Calculated properties

compound; space group; functional; cell volume per atom [A^3/atom]; experiment
CaCuSn; P6_3/mmc; DFT-r2SCAN; 22.6; -
BaAg2GeAs; I4mm; r²SCAN+rVV10; 22.8; -
Pt4Hg2Si; P4/mmm; DFT-r2SCAN; 16.7; -
Cs2Na3(CN2)2(N3); Cm; DFT-PBEsol; 16.1; -
VMo2B4; Immm; DFT-r2SCAN; 9.2; -
TiTc2Al; Fm-3m; DFT-r2SCAN; 14.3; -
NaLi2AsS4; I-42m; DFT-r2SCAN; 21.0; -
Zn3AlPS3; R3m; DFT-PBE; 20.4; -
ThB4; P4/mbm; DFT-r2SCAN; 10.9; volume 10.83 Å³/atom (diffraction)
CsCl-type rubidium fluoride; -; r²SCAN+rVV10; 18.7; RbF (Fm-3m): volume 22.43 Å³/atom (diffraction)
GeCl2; Pnma; DFT-r2SCAN; 26.6; -
Rb2CaHf3O8; R-3m; DFT-r2SCAN; 17.5; -
Y2SbO2; I4/mmm; r²SCAN+rVV10; 19.4; -
CaN2 (calcium diazenide); I4/mmm; DFT-PBEsol; 12.4; -
LiCePd6; Fm-3m; DFT-r2SCAN; 16.1; -
LiBa2Bi2Sb; I4mm; r²SCAN+rVV10; 33.5; -
SrS4 (strontium tetrasulfide); C2; DFT-r2SCAN; 27.0; -
CsGaSe2; C2/c; DFT-r2SCAN; 35.0; -
GaAsO4; P21/c; r²SCAN+rVV10; 9.4; GaAsO4 (P3121): volume 13.61 Å³/atom (173 K, diffraction)
GaAlCl6; P312; r²SCAN+rVV10; 22.6; -
NaMo6Se6S2; R-3; DFT-r2SCAN; 20.9; -
AuZnGe; F-43m; DFT-r2SCAN; 18.7; -
RbTlI6; Pmn21; r²SCAN+rVV10; 41.1; -
HgZnCl4; P-42c; HSE06+D3; 26.2; -